compound, symmetry, expt., functional, mean atomic volume [Å³/atom]
La2CuSi, "P21/m, No. 11", -, DFT-r2SCAN, 25.8
SnH6C2OSF2, P-1, "volume = 11.90 Å³/atom (100 K, diffraction)", r²SCAN+rVV10, 11.4
palladium tetrafluoride, "Fdd2, No. 43", volume = 12.57 Å³/atom (diffraction), DFT-r2SCAN, 12.5
AuIn4, "Ccce, No. 68", -, DFT-r2SCAN, 24.9
CaGaAl, "P-6m2, No. 187", -, DFT-r2SCAN, 22.8
TaOBr2Cl, "C2/m, No. 12", -, r²SCAN+rVV10, 24.7
InTi5Se8, C2/m, -, DFT-r2SCAN, 21.6
C13H10N2O3, "P-1, No. 2", -, r²SCAN+rVV10, 9.2
PrMo6S8, R-3, -, DFT-r2SCAN, 18.7
PdTe2Se2, "C2/m, No. 12", -, r²SCAN+rVV10, 27.2
Y3Zr2Zn3, Immm, -, DFT-r2SCAN, 22.7
KNaRhO3, C2/m, -, DFT-r2SCAN, 12.5